Computed values

formula; space group; case; method; remark; result; experiment
Ag2ZnGeSe4; I-4; -; r²SCAN+rVV10; -; "conduction-band density of states effective mass 0.10 mₑ; lightest principal electron mass 0.10 mₑ; electron effective mass in the heaviest direction 0.11 mₑ; interband spacing to the next-higher band at the electron band edge 1.82 eV; hole density-of-states effective mass 0.66 mₑ; smallest principal effective mass of holes 0.34 mₑ"; -
tellurite (TeO2); -; -; HSE; -; static dielectric constant ε_0 12.3; TeO2 (P41212): static permittivity 23.4 (single crystal, 298 K)
BiBaRa; #139; -; isotropic Eliashberg theory in r²SCAN; -; isotropic Eliashberg T_c (r2SCAN) 0.0 K; -
TaBiSr2O6; #12; -; HSE; -; calculated energy gap 3.42 eV; -
AlIr2Sc; #225; -; r²SCAN; -; magnetic moment 0.00 μ_B/atom; -
PtIrB; #164; -; r²SCAN+rVV10; -; magnetic moment 0.00 μ_B/atom; -
defect chalcopyrite ZnGa2Se4; I-4; -; r²SCAN; -; "ρ 5.10 g cm⁻³; energy relative to the most stable decomposition products -26 meV atom⁻¹; cohesive energy per atom 3.24 eV per atom"; density 5.21 g/cm³ (defect chalcopyrite, structure assignment uncertain)
AlB2-type TiB2; #191; -; r²SCAN, from the optical spectrum; -; free-carrier plasma frequency ω_p 3.73 eV; -
AgC2O2; #12; -; HSE06, on the structure from r²SCAN, of the electrons alone, at long wavelengths; -; "Δn (HSE06) 0.434; refractive index from the HSE06 hybrid functional 1.908"; -
CsIBr2; #62; temperature: 300; r²SCAN+rVV10; -; "largest principal value of the r2SCAN BTE lattice thermal conductivity tensor at 300 K 0.32 W m⁻¹ K⁻¹; lattice thermal conductivity along the least conductive direction at 300 K (BTE, r2SCAN) 0.26 W m⁻¹ K⁻¹; r2SCAN Boltzmann-transport lattice thermal conductivity anisotropy (highest/lowest direction) at 300 K 1.21; isotopically pure average lattice thermal conductivity at 300 K (r2SCAN, BTE) 0.28 W m⁻¹ K⁻¹; r2SCAN+vdW average phonon linewidth-to-frequency ratio at 300 K 6.7 %; proportion of κ_lat due to interband phonon tunnelling at 300 K (r2SCAN with vdW interactions) 32 %"; -
TiCu2Tl2Se4; #132; -; r²SCAN; -; magnetic moment 0.00 μ_B/atom; -
PtMg2SrLi2; #164; -; r²SCAN; -; magnetic moment 0.00 μ_B/atom; -
NbMoO6H; #7; -; r²SCANh; -; volume per atom 12.2 Å^3/atom; -
KNi2In9; P6/mmm; -; r²SCAN; -; volume per atom 23.9 Å^3/atom; volume 23.64 Å³/atom (293 K, diffraction)
AuNa2As; #63; gap: G0W0, wavelength: 589, thickness: 100; r²SCAN with independent particles and G0W0's gap, where absorption reaches 1 per μm; -; optical absorption edge taken at α = 1 μm⁻¹ 1.23 eV; -
YAl2SbSe6; Pm; -; r²SCAN+rVV10; -; volume per atom 27.7 Å^3/atom; -
NaMo2S4; C2/m; wavelength: 633, thickness: 10; PBEsol, from the optical spectrum; -; free-carrier plasma frequency ω_p 1.82 eV; -
ScAuS2; #166; -; r²SCAN+rVV10; -; calculated energy gap 1.30 eV; -
TiZrO4; #29; -; r²SCAN; -; "ρ 5.15 g cm⁻³; energy relative to the most stable decomposition products 8 meV atom⁻¹; cohesive energy per atom 7.15 eV per atom"; TiZrO4 (orthorhombic, Pbcn): density 5.15 g/cm³ (theoretical density from unit cell)
Sn2InF5; #2; -; an independent-particle absorption spectrum (r²SCAN, shifted to HSE06's gap); -; "optical birefringence at 589 nm 0.162; RI at 589 nm 1.98; calculated energy of the absorption threshold above the fundamental gap 0.28 eV"; -
TiSe2O6; #143; -; r²SCAN+rVV10; -; "maximum zone-center phonon frequency without the nonanalytic correction 905 cm^-1; position of the strongest Raman peak between 700 and 1400 cm⁻¹ 905 cm^-1; scattering efficiency S of the strongest band at Raman shifts from 700 to 1400 cm⁻¹ 17.6 10⁻⁹ per cm and steradian; total Raman efficiency S_tot in the 700–1400 cm⁻¹ window without LO lines 29.3 10⁻⁹ per cm and steradian; peak area of the strongest Raman mode in the 700–1400 cm⁻¹ region normalized to the area of the entire spectrum 1 %"; -
CdMg3; #139; -; r²SCAN; -; volume per atom 21.6 Å^3/atom; -
In2Ti2Li; #139; -; GGA-PBE; -; volume per atom 18.9 Å^3/atom; -
ZnGeCl4; #14; -; r²SCAN, of the electrons alone, at long wavelengths; -; "double refraction 0.119; real part of the refractive index 1.848"; -
Zn3Rh2Y; #65; -; r²SCAN; -; "maximum zone-center phonon frequency without the nonanalytic correction 287 cm^-1; minimum optical vibrational frequency -24 cm^-1"; -
NbAgS2; #194; -; r²SCAN+rVV10; -; volume per atom 18.9 Å^3/atom; -
SnHg3F6; #12; -; r²SCAN; -; magnetic moment 0.00 μ_B/atom; -
MnLi2F6; #150; -; harmonic phonons (r²SCAN+U, with PBEsol+U's Born charges); -; "lowest q = 0 optical phonon wavenumber at the r2SCAN+U level (negative for an unstable mode) 87 cm^-1; ω_max(Γ) (r2SCAN+U, no LO-TO splitting) 683 cm^-1; lowest phonon frequency at cell-doubling wave vectors (r2SCAN+U, negative if imaginary) 59 cm^-1; largest imaginary phonon frequency (r2SCAN+U, reported as negative, 0 if none) 0 cm^-1; phonon ω_max (r2SCAN+U) 711 cm^-1; centroid of the r2SCAN+U phonon DOS 333 cm^-1"; -
CsBrF; #123; -; r²SCAN; -; formation enthalpy -1.93 eV per atom; -
Cr2CaSe4; #10; -; r²SCAN; the magnetic order is undecided; magnetic moment 0.86 μ_B/atom; -
ScSeI; #59; -; the Wannier-Mott model (on r²SCAN's masses and permittivity); -; "Wannier–Mott exciton Rydberg energy Ry* 0.091 eV; effective Bohr radius of the Mott-Wannier exciton 12.4 angstrom"; -
Be2NiLi; #225; -; r²SCAN; -; magnetic moment 0.00 μ_B/atom; -